Crystal	Symmetry	Case	Functional	Remark	Result	measured
CaPbF$_{6}$	R-3, no. 148	-	SevenNet-0 (machine-learned potential)	doubtful: it relaxed to a cell whose proportions differ from the given one's by over 8%	formation energy from the elements -2.7 eV per atom	-
CaMgZnAl	F-43m	at 1.5 GPa	PET-OMAD-S (machine-learned potential)	-	wavenumber of the lowest-lying optical phonon at the Brillouin zone centre (negative if imaginary) 118.0 cm-1	-
MgGeN$_{2}$	R-3m, no. 166	(10-10) biaxial strain, ε = -3%	PBEsol on HSE06 bands + spin-orbit coupling	-	isotropically averaged electron mobility μ$_{e}$ at 300 K 346.7 cm²/Vs; average electron mobility μ$_{e}$ parallel to the strain plane at 300 K 307.0 cm²/Vs; μ$_{e}$,⊥(300 K) along the strain-plane normal 426.1 cm²/Vs; μ$_{h}$ (300 K, directional average) 48.94 cm²/Vs; average μ$_{h}$ in the strain plane at 300 K 65.09 cm²/Vs; out-of-plane hole mobility at 300 K (normal to the strain plane) 16.63 cm²/Vs	-
AgGa$_{2}$SbSe$_{2}$	I-4m2, no. 119	-	r2SCAN	-	ρ$_{calc}$ 5.518 g/cm³; average nearest-neighbour interatomic distance 2.539 angstrom; unit-cell parameter a 4.154 angstrom; c 18.38 angstrom; average nearest-neighbor distance at the 4-coordinate Sb site 2.606 angstrom	-
AgAlGeSe$_{4}$	I-4, no. 82	-	WC	-	formation energy from the elements -0.4 eV per atom	-
PbSe$_{2}$	I4/mcm, no. 140	-1.5% [100] uniaxial strain	optB88-vdW	-	wavenumber of the lowest-lying optical phonon at the Brillouin zone centre (negative if imaginary) -29.52 cm-1	-
BTe	Fmm2, no. 42	-	HSE06+D3(BJ)	-	calculated minimum vertical band gap 3.153 eV	-
HfSeH$_{2}$	R3m, no. 160	-	vdW-DF-cx	-	wavenumber of the lowest-lying optical phonon at the Brillouin zone centre (negative if imaginary) 167.3 cm-1	-
Cu$_{4}$SnSiS$_{6}$	Cm, no. 8	(001) biaxial strain, ε = -1.2%	r2SCAN	-	calculated minimum vertical band gap 0.621 eV	unstrained Cu2Sn0.5Si0.5S3 (alloy, Cc): band gap = 1.4 eV
VHfNbC3	P-3m1	-	PBEsol	-	formation energy from the elements -0.7 eV per atom	-
La2Cu2Sn	Cmmm	-	PBEsol	-	wavenumber of the lowest-lying optical phonon at the Brillouin zone centre (negative if imaginary) 72.93 cm-1; electron-phonon interaction constant lambda 0.800; mean free path of electrons at 300 K 2.675 nm	-
Ti$_{4}$Bi$_{2}$Sb$_{5}$As	Amm2, no. 38	+2.4% equibiaxial strain in (010), other strain components zero	HSEsol	-	calculated bandgap energy 0.0 eV	-
BeHgSi$_{2}$P$_{4}$	I-4, no. 82	-	TASK	-	electron band mass 0.34 mₑ	-
Ti3S2Te4	P3m1	at 6 GPa	r2SCAN	doubtful: the average over energy may be far from the value at the Fermi level itself, and can even change the other way	density of states within about 0.2 eV of the Fermi energy 0.389 states/eV per atom	-
MgSrZn$_{2}$O$_{4}$	I-42m, no. 121	-	PBEsol	-	electron band mass 0.25 mₑ	-
TiGe	P-6m2, no. 187	-	PBEsol	-	total magnetic moment per atom 0.5 μB/atom	-
YInS$_{2}$	R3m, no. 160	-	r2SCAN	-	formation energy from the elements -1.6 eV per atom	-
LuNi2Si2	I4/mmm	-1% uniaxial strain along [100]	r2SCAN	without LO-TO splitting	highest optical phonon frequency at Γ 428 cm-1	-
ZrCuSi$_{2}$	P4/nmm, no. 129	-	PBEsol	-	formation energy from the elements -0.6 eV per atom	-
LaSBr	P4/nmm, no. 129	-	HSE06+D3(BJ)	-	calculated minimum vertical band gap 3.963 eV	-
CsYSSe	R3m, no. 160	-	HSE06	-	calculated minimum vertical band gap 3.449 eV	-
Mg$_{2}$CaBN$_{3}$	P6$_{3}$/mmc, no. 194	(0001) biaxial strain, ε = -1.5%	SOGGA	-	wavenumber of the lowest-lying optical phonon at the Brillouin zone centre (negative if imaginary) 44.95 cm-1	-
TaW$_{5}$	Cmmm, no. 65	external pressure of 1.5 GPa	PBEsol	-	wavenumber of the lowest-lying optical phonon at the Brillouin zone centre (negative if imaginary) 150.1 cm-1	-
ScGaAlN$_{3}$	I4mm, no. 107	-1.6% [001] uniaxial strain	PBE0	-	calculated minimum vertical band gap 2.726 eV	-